[r2SCAN+rVV10] Cr3O(SeO3)2F5 in No. 1: volume = 13 A^3/atom
[PBE] NaBrF2 in No. 166: ρ = 3.02 g cm⁻³, E_hull (compound itself excluded from the hull) = 19 meV/atom, cohesive energy E_c = 2.88 eV atom⁻¹
[r2SCAN+rVV10] RaCdBr4 in I41/a: magnetic moment per atom = 0.0 Bohr magnetons per atom
[r2SCAN] VMn2H2 in No. 12: magnetic moment per atom = 0.0 Bohr magnetons per atom
[r2SCAN] Cu2GeSe3 in No. 5: ρ = 5.56 g cm⁻³, cohesive energy E_c = 3.45 eV atom⁻¹, density of states at the Fermi energy = 0.107 per eV per atom [measured: Cu2GeSe3 (tetragonal): density 5.57 g/cm³ (300 K)]
[r2SCAN] Y3Fe4S8 in No. 5: largest local moment = 3.48 μ_B, saturation magnetisation μ_0M_s = 0.00 T, energetic preference for ferromagnetism over the lowest-lying alternative ordering = -3 meV per magnetic atom
[r2SCAN] PbHgO2 in No. 15: magnetic moment per atom = 0.0 Bohr magnetons per atom
[r2SCAN] Y2Cu2O5 in C2/c: volume = 14 A^3/atom [measured: Y2Cu2O5 (Pna21): volume 13.05 Å³/atom (diffraction)]